Computed values

GePb$_{2}$O$_{6}$ in C222 | PBE | cell volume per atom: 22.7 Å3/atom
MoWSe$_{2}$Te$_{2}$ in P$\bar{6}$m2, -2.25% biaxial strain in the (0001) plane | SevenNet-0+D3(BJ) (machine-learned potential) | cell volume per atom: 21.6 Å3/atom
Cu$_{3}$Li$_{3}$PAs in P3m1, -1% uniaxial strain along [1-100] | PBEsol | cell volume per atom: 13.3 Å3/atom
VNbTi$_{2}$Si$_{4}$ in Pmmm | PBEsol | cell volume per atom: 14.1 Å3/atom
CuCo$_{3}$WTa in R3m, +0.5% biaxial strain in the (0001) plane | EAM (force field) | cell volume per atom: 13.1 Å3/atom
zinc-blende magnesia | rigid-ion Morse (force field) | cell volume per atom: 12.1 Å3/atom; vs measured: MgO (Fm-3m): volume 9.44 Å³/atom (diffraction)
MnP-type NiSi in Pnma, at 10 GPa | PBEsol | cell volume per atom: 11.2 Å3/atom; vs measured: NiSi (Pnma) at ambient pressure: volume 12.10 Å³/atom (diffraction)
TaV6N7 in R-3 | r²SCAN | cell volume per atom: 9.0 Å3/atom
Al$_{2}$NiCu$_{2}$Ag$_{3}$ in Amm2 | PBE | cell volume per atom: 14.8 Å3/atom
Ir$_{2}$RuSc$_{3}$P$_{3}$ in Amm2, +2% biaxial strain in the (010) plane | PBEsol | cell volume per atom: 15.1 Å3/atom
GaInPAs in I2$_{1}$2$_{1}$2$_{1}$, -0.5% uniaxial strain along [010] | PBE | cell volume per atom: 25.3 Å3/atom
GaInO$_{3}$ in Cm | r²SCAN | cell volume per atom: 11.9 Å3/atom; vs measured: GaInO3 (P63/mmc): volume 11.42 Å³/atom (diffraction)
AlHgSc$_{6}$C$_{2}$ in P4/mmm, -0.75% biaxial strain in the (001) plane | PET-OMat-S (machine-learned potential) | cell volume per atom: 18.3 Å3/atom
Al$_{3}$In$_{2}$SbAs$_{4}$ in Cm | PBE | cell volume per atom: 26.9 Å3/atom
zirconium orthosilicate in F$\bar{4}$3m | PBEsol+U | cell volume per atom: 23.3 Å3/atom; vs measured: ZrSiO4 (I41/amd): volume 10.97 Å³/atom (diffraction)
Bi$_{7}$As$_{3}$ in Cm, -3% biaxial strain in the (010) plane | PBE | cell volume per atom: 31.3 Å3/atom
Al3PAs2 in Imm2, +1% uniaxial strain along [010] | GFN1-xTB (tight binding) | cell volume per atom: 21.6 Å3/atom
VTi$_{2}$PbO$_{7}$ in P2$_{1}$/m | PBE+U | cell volume per atom: 12.5 Å3/atom
Al$_{3}$Cu$_{4}$Ru$_{3}$ in Pm, at 2.5 GPa | r²SCAN | cell volume per atom: 12.7 Å3/atom
MnCdSe$_{2}$ in R$\bar{3}$m, -2.4% biaxial strain in the (0001) plane | PBEsol | cell volume per atom: 20.2 Å3/atom
NbMoS2Se2 in P3m1 | rev-vdW-DF2 | cell volume per atom: 19.9 Å3/atom
GaCuK$_{2}$H$_{6}$ in Fm$\bar{3}$m, at 3 GPa | PBE | cell volume per atom: 10.6 Å3/atom
CaCu5-type lanthanum pentanickel, at 4 GPa | SevenNet-l3i5 (machine-learned potential) | cell volume per atom: 13.9 Å3/atom; vs measured: LaNi5 (P6/mmm) at ambient pressure: volume 14.46 Å³/atom (diffraction)
Sn$_{2}$AlLiAs$_{4}$ in I$\bar{4}$, at 3 GPa | PET-OMat-S (machine-learned potential) | cell volume per atom: 24.8 Å3/atom
WSSe in P3m1, +1.5% uniaxial strain along [11-20] | PET-MAD-S 1.6+D3(BJ) (machine-learned potential) | cell volume per atom: 19.5 Å3/atom
Ba$_{8}$Sb$_{4}$OH$_{2}$ in I4/mmm, +1.2% biaxial strain in the (001) plane | PET-OMat-S (machine-learned potential) | cell volume per atom: 35.8 Å3/atom
sodium tetrabromogallate in Cmcm | PET-OMAD-S+D3(BJ) (machine-learned potential) | cell volume per atom: 30.2 Å3/atom
In3ScN4 in P3m1 | r²SCAN+rVV10 | cell volume per atom: 15.1 Å3/atom
Zn$_{3}$Hg$_{3}$SeTe$_{5}$ in P3m1, +1% biaxial strain in the (0001) plane | Stillinger-Weber (force field) | cell volume per atom: 30.2 Å3/atom
IrRh2Al3 in Cmmm | PBE | cell volume per atom: 13.6 Å3/atom
In2Ga3P5 in C2 | PET-MAD-S 1.6+D3(BJ) (machine-learned potential) | cell volume per atom: 21.9 Å3/atom
barium zinc oxysulfide in Cmcm | r²SCAN+D3(BJ)-ATM | cell volume per atom: 19.3 Å3/atom; vs measured: volume 19.47 Å³/atom (240 K, diffraction)